TaMo3N4 (P2/m); DFT (LDA) (remark: doubtful: it includes the strain energy of another functional's geometry); formation energy: -1.0 eV/atom
CdSn3O4 (Cm, no. 8); MACE-MPA-0 (machine-learned potential) (remark: doubtful: it includes the strain energy of another functional's geometry); formation energy: -1.2 eV/atom
SbNi3O6 (R3, no. 146); PBE+U; formation energy: -1.4 eV/atom
Hf3Si3N8 (P-6, no. 174); DFT-PBE (remark: doubtful); formation energy: -1.2 eV/atom
Sc2TaNbO8 (Pnc2, no. 30); DFT-PBEsol; formation energy: -3.2 eV/atom
PbSnSeTe (P4/mmm, no. 123); PET-MAD-S 1.6 (machine-learned potential); formation energy: -0.4 eV/atom
Pt2CoIrSi8 (R3m); r2SCAN+rVV10 (remark: doubtful: it includes the strain energy of another functional's geometry); formation energy: -0.5 eV/atom
Mg3Hg5S7Se (P3m1, no. 156); PBE+D3 (remark: doubtful: it includes the strain energy of another functional's geometry); formation energy: -0.7 eV/atom
PtSi (P63mc); DFT (r2SCAN); formation energy: -0.4 eV/atom; vs experimental value: PtSi (Pnma): formation enthalpy -120 kJ/mol (298.15 K)
MgPbF4 (Pmn2_1, no. 31); DFT (LDA) (remark: doubtful: it includes the strain energy of another functional's geometry); formation energy: -3.0 eV/atom
CdMnZnSe3 (Imm2, no. 44); DFT-PBEsol (remark: not the ground state); formation energy: -0.5 eV/atom
Cr4ZrVC4 (C2/m); PET-OMat-S (machine-learned potential); formation energy: -0.2 eV/atom
WMn (Pm-3m, no. 221); SCAN (remark: not the ground state; doubtful: it includes the strain energy of another functional's geometry); formation energy: 0.3 eV/atom
Ni2Bi2S3Se3 (R3, no. 146); optB88-vdW; formation energy: -0.3 eV/atom
W2S3Te (P3m1); revPBE (remark: doubtful: it includes the strain energy of another functional's geometry); formation energy: -0.5 eV/atom
HfTa4W2C7 (R3m, no. 160); DFT-PBEsol; formation energy: -0.5 eV/atom
InGa2Sb3 (C222, no. 21); PBE+rVV10L (remark: doubtful: it includes the strain energy of another functional's geometry); formation energy: -0.1 eV/atom
NbSi2C3 (P3m1, no. 156); DFT (LDA); formation energy: 0.0 eV/atom
WSe3 (P4/nmm); DFT (LDA) (remark: doubtful: it includes the strain energy of another functional's geometry); formation energy: 0.3 eV/atom
Te2SO9 (Cmmm); DFT-PBEsol (remark: doubtful: it includes the strain energy of another functional's geometry); formation energy: -0.6 eV/atom
ZnCdCo4O8 (F-43m, no. 216); DFT-PBEsol (remark: doubtful: it includes the strain energy of another functional's geometry); formation energy: -1.2 eV/atom
CdHgPF (P-6m2, no. 187); DFT (LDA); formation energy: -0.7 eV/atom
rock-salt MgO; AM05; formation energy: -2.7 eV/atom; vs experimental value: formation enthalpy -143.84 kcal/mol (periclase)
TiMoSi2 (Pmmm, no. 47); DFT (LDA); formation energy: -0.4 eV/atom